{"formula": "hexagonal PtAu", "sg": "P-6m2, hexagonal", "xc": "WC", "mean density of states in a window of roughly ±0.2 eV centred on EF [states/eV per atom]": 0.551, "mean magnitude of the group velocity on the Fermi surface [10⁵ m/s]": 6.647}
{"formula": "cubic TiRhPdSn", "sg": "F-43m, cubic", "case": "at 15 GPa", "xc": "PBE+SOC", "mean density of states in a window of roughly ±0.2 eV centred on EF [states/eV per atom]": 0.824, "mean magnitude of the group velocity on the Fermi surface [10⁵ m/s]": 2.534}
{"formula": "cubic Fe3Sb", "sg": "Pm-3m, cubic", "xc": "DFT (PBE)", "mean density of states in a window of roughly ±0.2 eV centred on EF [states/eV per atom]": 0.875, "mean magnitude of the group velocity on the Fermi surface [10⁵ m/s]": 3.210, "spin polarisation of the electronic states near the Fermi level [%]": -43.04, "largest atomic spin magnetic moment [μ_B]": 2.533}
{"formula": "hexagonal NiAl3", "sg": "P-6m2, hexagonal", "xc": "DFT (PBEsol)", "mean density of states in a window of roughly ±0.2 eV centred on EF [states/eV per atom]": 0.412, "mean magnitude of the group velocity on the Fermi surface [10⁵ m/s]": 5.953}
{"formula": "TaN", "sg": "P63/mmc", "case": "-0.5% biaxial strain in the (11-20) plane", "xc": "DFT (PBEsol)", "mean density of states in a window of roughly ±0.2 eV centred on EF [states/eV per atom]": 0.169, "mean magnitude of the group velocity on the Fermi surface [10⁵ m/s]": 4.179}
{"formula": "hexagonal ScFeGe", "sg": "P-62m, hexagonal", "case": "+1% biaxial strain in the (10-10) plane", "xc": "DFT (PBEsol)", "mean density of states in a window of roughly ±0.2 eV centred on EF [states/eV per atom]": 1.035, "spin polarisation of the electronic states near the Fermi level [%]": -48.72, "largest atomic spin magnetic moment [μ_B]": 2.033, "lab value": "ScFeGe (P-62m): ordered moment 0.53 μB (for Fe, at 4 K, by neutron diffraction, on a single crystal)"}
{"formula": "cubic Ni2AgSn", "sg": "Fm-3m, cubic", "xc": "r2SCAN meta-GGA", "mean density of states in a window of roughly ±0.2 eV centred on EF [states/eV per atom]": 0.551, "mean magnitude of the group velocity on the Fermi surface [10⁵ m/s]": 6.415}
{"formula": "MnP-type PtGe", "sg": "Pnma, orthorhombic", "xc": "DFT (PBE)", "mean density of states in a window of roughly ±0.2 eV centred on EF [states/eV per atom]": 0.273}
{"formula": "orthorhombic PdPt3Si4", "sg": "Amm2, orthorhombic", "xc": "DFT (PBEsol)", "mean density of states in a window of roughly ±0.2 eV centred on EF [states/eV per atom]": 0.139}
{"formula": "KHg", "sg": "P-1", "xc": "DFT (PBE)", "mean density of states in a window of roughly ±0.2 eV centred on EF [states/eV per atom]": 0.462}
{"formula": "LaTe3", "case": "2D form, +0.5% biaxial strain in its plane", "xc": "DFT (PBE)", "remark": "doubtful", "mean density of states in a window of roughly ±0.2 eV centred on EF [states/eV per atom]": 0.247}
{"formula": "NiCu3", "sg": "R-3m", "case": "-2% biaxial strain in the (0001) plane", "xc": "DFT (PBE)", "mean density of states in a window of roughly ±0.2 eV centred on EF [states/eV per atom]": 0.491, "mean magnitude of the group velocity on the Fermi surface [10⁵ m/s]": 5.658}
{"formula": "CoCu", "sg": "P63/mmc", "case": "+1.5% biaxial strain in the (0001) plane", "xc": "revTPSS", "mean density of states in a window of roughly ±0.2 eV centred on EF [states/eV per atom]": 0.743, "mean magnitude of the group velocity on the Fermi surface [10⁵ m/s]": 3.978, "spin polarisation of the electronic states near the Fermi level [%]": -56.93, "largest atomic spin magnetic moment [μ_B]": 1.633}
{"formula": "tetragonal MnFeNi6", "sg": "P4/mmm, tetragonal", "xc": "DFT-LDA", "mean density of states in a window of roughly ±0.2 eV centred on EF [states/eV per atom]": 0.856, "spin polarisation of the electronic states near the Fermi level [%]": -21.06, "largest atomic spin magnetic moment [μ_B]": 2.988}
{"formula": "CoNiAu2Sn4", "sg": "C2/m", "case": "-4.5% biaxial strain in the (001) plane", "xc": "DFT (PBEsol)", "mean density of states in a window of roughly ±0.2 eV centred on EF [states/eV per atom]": 0.457, "E_strain [meV atom⁻¹]": 39.68, "avg. in-plane stress (+ = tension) [GPa]": -7.420}
{"formula": "VHI", "sg": "P63/mmc", "case": "at 6 GPa", "xc": "r²SCAN+rVV10", "mean density of states in a window of roughly ±0.2 eV centred on EF [states/eV per atom]": 0.949, "spin polarisation of the electronic states near the Fermi level [%]": 100, "largest atomic spin magnetic moment [μ_B]": 2.569}